Simulation summary

* epsilon-zirconium(II) hydride: PET-OMAD-S (machine-learned potential) volume 9 Å^3/atom [lab value: volume = 9.09 Å³/atom (diffraction)]